Task: estimate the PBEsol result for rock-salt ScS.
Answer: V/N 17.0 Å3/atom
As measured, it has a volume of 17.23 Å³/atom (diffraction).

Q: What does PBEsol give for rhombohedral GeSe?
A: The calculated band gap is 0.27 eV.
Experimentally, GeSe (Pnma) has a band gap of 1.0 eV (single crystal, optical absorption).

Task: estimate the PBEsol result for rock-salt LuS in Fm-3m (remark: doubtful).
Answer: e-ph coupling constant 0.724

Task: estimate the PET-OMAD-S (machine-learned potential) result for La<sub>3</sub>ScP<sub>4</sub> in Pm-3m.
Answer: Debye temperature from elastic constants 256.3 K